HSE06 gives the monoclinic As5 I1 Te7(10-1) surface [Cm, no. 8] (top layer Te, then Te and Te, from the bulk band edges) an E_vac − E_CBM of 4.37 eV.
r²SCAN with HSE06 band edges predicts that a C dopant on an O site in rhombohedral Ag2 O11 Ta4 [R-3c, no. 167] (site 36f at 0.03 0.28 0.53) (remark: further charges may be stable) has a ZPL position for hole capture by a center of charge -2 of 2.25 eV, a Franck-Condon shift dFC for capture of a hole by a center of charge -2 of 0.72 eV, an average phonon energy ⟨ħω⟩ for hole trapping at a defect of charge -2 of 62 meV, a classical barrier for nonradiative hole capture in charge state -2 of 0.82 eV, an emission peak energy for radiative hole capture in charge state -2 of 1.54 eV and a PL FWHM (300 K, hole capture, initial charge -2) of 0.54 eV.
r²SCAN with HSE06 band edges predicts that a vacancy on the Ga sublattice in tetragonal Ga1 Ir2 Nb2 Sb1 [I-42d, no. 122] has an ε(+/2+) − Ev of 0.38 eV and an Ec − ε(+/2+) of 0.60 eV.
r²SCAN with HSE06 band edges gives a vacancy on the Hf sublattice in orthorhombic Cu1 Hf1 Sc1 Se4 [Imma, no. 74] (in the growth that favours it most) a ΔHf (EF = E_VBM + Eg/2) of 2.84 eV.
HSE06 predicts that the orthorhombic Ge2 N2 O1(100) surface [Cmc21, no. 36] (top layer half a plane of O, then Ge, from the bulk band edges) has an E_vac − E_CBM of 6.26 eV.
r2SCAN gives the CrVO4-type InPO4(010) surface (top layer half a plane of In, then 2 O, from the bulk band edges) an E_vac − E_CBM of 5.63 eV.
r2SCAN gives tetragonal Ge1 Te1 Zr1 [P4/nmm, no. 129] a cell volume per atom of 23.9 A^3/atom. In experiments on Ge1 Te1 Zr1 (P4/nmm), the volume is 21.42 Å³/atom (diffraction).
r²SCAN with HSE06 band edges predicts that a Ni dopant on a Ti site in orthorhombic Ca1 O5 Ti2 [Pbam, no. 55] (site 4h at 0.12 0.64 0.5, in the growth that favours it most) (remark: further charges may be stable) has a charge-state -3 formation energy (EF at the VB maximum) of 10.38 eV.
r²SCAN with HSE06 band edges predicts that a vacancy on the Hg sublattice in monoclinic ordered Mg0.5Hg0.5O [C2/c, no. 15] (remark: The perfect crystal gains by a distortion that a defect or a carrier set off in another calculation, so it is probably unstable at 0 K, and these numbers are for the undistorted form) has a FWHM at 300 K of the luminescence from electron capture by a centre of charge -1 of 0.57 eV.
r²SCAN+rVV10 gives triclinic Cu1 O8 Re2 [P-1, no. 2] a saturation magnetisation μ_0M_s of 0.070 T. Experimentally, Cu1 O8 Re2 (C2/m) has a saturation moment per atom of 0.09091 μB (powder, 2 K, VSM M-H curve to 9 T).
r2SCAN predicts that the (103) surface of MoSi2-type Hf2Cu [I4/mmm] (ending in Hf2Cu over Hf2Cu) has an outward relaxation of surface Hf atoms relative to the slab center of -0.02 Å and an outward relaxation of surface Cu atoms relative to the slab center of -0.19 Å.
r2SCAN gives the orthorhombic Ca2 Pt1 Rh1 Zn1(110) surface [Imm2, no. 44] (top layer half a plane of Zn, then Ca) a scalar surface stress ½ Tr f (positive if tensile) of 1.7 N/m.
r²SCAN with HSE06 band edges predicts that Sb on Te's site in Ba3Te2O9 [P63/mmc] (remark: further charges may be stable) has a zero-phonon line energy E_ZPL for capture of an electron by the defect with charge 0 of 3.18 eV, a reorganisation energy λ for electron capture by a centre of charge 0 of 1.18 eV, a mean energy of the phonons coupled to electron capture by a center of charge 0 of 48 meV, a lower limit of the Huang-Rhys parameter for electron capture at q = 0 of 24.7, a classical electron capture barrier ΔEb (initial charge 0) of 0.85 eV and a peak photon energy emitted if electron capture by the 0 charge state is radiative of 2.00 eV.
HSE06 predicts that a vacancy on the Sr sublattice in matlockite-type SrClF [P4/nmm, no. 129] has an ε(0/2+) − Ev of 0.81 eV, an Ec − ε(0/2+) of 6.55 eV, an ε(2-/0) − Ev of 1.82 eV and an Ec − ε(2-/0) of 5.55 eV.
r²SCAN+U predicts that the orthorhombic TmFeO3(100) surface (top layer 2 O, then Tm) has a specific surface energy of 1.46 J/m².
r²SCAN with HSE06 band edges predicts that Ti vacancy in In2Ti2O7 [C2/m] (in the growth that favours it most) (remark: further charges may be stable) has a charge-state -2 formation energy (EF at the VB maximum) of 11.20 eV, a charge-state -3 formation energy (EF at the VB maximum) of 14.61 eV and a charge-state -4 formation energy (EF at the VB maximum) of 17.49 eV.
r2SCAN predicts that the tetragonal ordered Hf0.5Zr0.5O2(103) surface [I41md, no. 109] (top layer 2 O, then 2 Hf (out of Hf3Zr), 2 O, 2 O and 2 O, from the bulk band edges) has an E_vac − E_CBM of 3.51 eV.
r²SCAN with HSE06 band edges predicts that a vacancy on the O sublattice in magnesite (MgCO3) [R-3c, no. 167] (in the growth that favours it most) has a charge-state +2 formation energy (EF at the VB maximum) of -2.22 eV, a charge-state +1 formation energy (EF at the VB maximum) of -0.13 eV, a charge-state 0 formation energy (EF at the VB maximum) of 2.71 eV, a charge-state -1 formation energy (EF at the VB maximum) of 8.96 eV and a charge-state -2 formation energy (EF at the VB maximum) of 16.69 eV.
r²SCAN with HSE06 band edges gives O vacancy in ZrGe2O6 [C2/c] (site 8f at 0.13 0.49 0.95) an ε(0/2+) − Ev of 3.01 eV, an Ec − ε(0/2+) of 3.04 eV, an ε(-/0) − Ev of 4.92 eV, an Ec − ε(-/0) of 1.13 eV, an ε(2-/-) − Ev of 4.98 eV and an Ec − ε(2-/-) of 1.07 eV.
r²SCAN with HSE06 band edges predicts that a Cr dopant on a Ca site in antifluorite Ca2Ge has a zero-phonon line energy E_ZPL for capture of an electron by the defect with charge +1 of 0.61 eV, a reorganisation energy λ for electron capture by a centre of charge +1 of 0.17 eV, a mean energy of the phonons coupled to electron capture by a center of charge +1 of 19 meV, a lower limit of the Huang-Rhys parameter for electron capture at q = +1 of 9.1, a classical electron capture barrier ΔEb (initial charge +1) of 0.29 eV and a peak photon energy emitted if electron capture by the +1 charge state is radiative of 0.45 eV.
HSE06 predicts that Mg on Cu's site in Cu2Ga2SeS3 [C2] has an ε(0/+) − Ev of 1.91 eV and an Ec − ε(0/+) of 0.02 eV.
r2SCAN gives a (001)-oriented surface of lanarkite (Pb2O(SO4)) (top layer O, then S, from the bulk band edges) an E_vac − E_CBM of 3.88 eV.
r²SCAN+U gives triclinic La1 Mn1 O6 Sn1 Sr1 [P1, no. 1] a cell volume per atom of 12.8 A^3/atom.
r2SCAN predicts that the cubic Bi12 O20 Y1(100) surface [I23, no. 197] (top layer 2 O, then 2 Bi) has a specific surface energy of 0.55 J/m².